| compound | space group | system | functional | remark | result | lab value |
|---|---|---|---|---|---|---|
| A15 triniobium germanide | - | -1.5% uniaxial strain parallel to [110] | r2SCAN+SOC | - | volume 17 Å³/atom | unstrained Nb3Ge (Pm-3n): volume = 17.25 Å³/atom (diffraction) |
| K₂PdS₂ | Immm, no. 71 | - | DFT (PBEsol) | - | lowest optical phonon at the zone centre (negative if imaginary) 88.44 cm⁻¹ | - |
| As₂In₅Sb₃ | Imm2, no. 44 | ε_biax = -4.5% in the (001) plane, all other strains zero | r2SCAN meta-GGA | without LO-TO splitting | highest zone-center phonon 238 cm-1 | - |
| CdLa₂O₆V | R3̄, no. 148 | - | r2SCAN meta-GGA | - | volume 13 Å³/atom | - |
| Ga2AlBSb4 | I-42m | - | DFT (PBEsol) | - | transverse speed of sound in a polycrystal 2.651 km/s; elastic Debye temperature 297.2 K | - |
| Ir₃Mg₂Sb | P3̄m1, no. 164 | - | DFT (PBEsol) | - | volume 15 Å³/atom | - |
| BC8 elemental silicon | - | at p = 2 GPa | rSCAN | - | volume 18 Å³/atom | Si (Ia-3) at ambient pressure: volume = 18.26 Å³/atom (diffraction) |
| Mg₅SSe₃Te₂Zn | P1, no. 1 | - | DFT (PBEsol) | - | bulk modulus 45 GPa | - |
| GeHfIrLi | F4̄3m, no. 216 | sheared by +1.5% between the [001] and [110] axes | DFT (PBEsol) | without LO-TO splitting | highest zone-center phonon 408 cm-1 | - |
| V3WAl2C2 | P3m1 | - | DFT (PBEsol) | - | bulk modulus 193 GPa | - |
| AlCNZr | R3m, no. 160 | - | r2SCAN meta-GGA | - | volume 11 Å³/atom | - |
| Au₂Bi₂O₂SSe | P4mm, no. 99 | - | HISS+SOC | - | calculated smallest direct gap 1.339 eV | - |
| H₂HfS | R3m, no. 160 | - | TM | - | formation energy -1.0 eV/atom | - |
| Ga2BP3 | I-4m2 | - | DFT-LDA | - | volume 17 Å³/atom | - |
| AlNi₂ | I4/mcm, no. 140 | at p = 8 GPa | r2SCAN-L | - | density of states within about 0.2 eV of the Fermi level 0.599 states/eV per atom | - |
| PSc₄Se₃ | Pm3̄m, no. 221 | -1% equibiaxial strain in (111) | r2SCAN meta-GGA | - | volume 20 Å³/atom | - |
| AlAs₂B | P4̄m2, no. 115 | - | DFT-LDA | - | volume 18 Å³/atom | - |
| Li₂NaNb₃O₆ | Cm, no. 8 | - | r2SCAN+D3(BJ)-ATM | - | hole mass (harmonic mean over directions) 0.716 m_e | - |
| In3Al2AsSb4 | R3m | +2% biaxial strain in the (10-10) plane, other dimensions held | DFT (PBEsol) | - | lowest optical phonon at the zone centre (negative if imaginary) 28.32 cm⁻¹ | - |
| Sc₂S₃ (discandium trisulfide) | R3̄c, no. 167 | +1.6% equibiaxial strain in (112̄0) | DFT (PBEsol) | - | static dielectric constant 24 | - |
| As₂B₄InP₃ | Imm2, no. 44 | - | DFT (PBEsol) | - | formation energy -0.1 eV/atom | - |
| AgRh₂Y₃ | P4/mmm, no. 123 | +1.5% equibiaxial strain in (001) | HSE06 hybrid DFT | - | mean in-plane stress, positive in tension 2.446 GPa | - |
| N₂Sc₃ | R3̄m, no. 166 | - | HISS | - | volume 14 Å³/atom | - |
| tetragonal scheelite lutetium orthoniobate | - | - | r2SCAN meta-GGA | - | formation energy -3.4 eV/atom | - |